Formula & Symmetry & Case & Theory & Volume [Å³/atom] & experiment \\
\hline
delafossite silver indium oxide & R-3m, no. 166 & under biaxial strain of +1.2% in the (0001) plane & AM05 & 15 & unstrained AgInO2 (R-3m): volume 14.63 Å³/atom (diffraction) \\